First-principles data

Formula, Symmetry, Case, Method, Calculated band-gap energy [eV], experimental value
Bi3SbY4, "Pm-3m, no. 221", -, LDA, 0.0, -
KFe2As2, I4/mmm, "+1% uniaxial strain along [100], other dimensions held", r²SCAN, 0.0, "unstrained KFe2As2 (I4/mmm): band gap = 0 eV (a metal, no gap)"